First-principles data

r2SCAN+D4 gives MgZn3O4 (Pmc21) a cell volume per atom of 11.8 A^3/atom. r2SCAN+SOC gives intermetallic SrAg3 (Pnma) a cell volume per atom of 23.5 A^3/atom. MACE-MPA-0 (machine-learned potential) predicts that Ga2InPAs2 (P3m1) has a cell volume per atom of 24.7 A^3/atom. DFT-LDA predicts that SnS (P4/nmm) (started as Cmce) has a cell volume per atom of 23.8 A^3/atom. As measured, SnS (Pnma) has a volume of 24.19 Å³/atom (diffraction). r2SCAN meta-GGA predicts that MnAl6 (Cmcm) (-0.8% uniaxial strain along [010]) has a cell volume per atom of 14.9 A^3/atom. DFT (PBEsol) gives Na5CuN2 (sodium copper nitride) (I4/mmm) (at 6 GPa) a cell volume per atom of 19.8 A^3/atom. DFT (PBEsol) gives intermetallic Fe5PtNi6 (Immm) a cell volume per atom of 11.2 A^3/atom. MACE-MPA-0 (machine-learned potential) predicts that intermetallic TaCd (Cmme) has a cell volume per atom of 19.6 A^3/atom.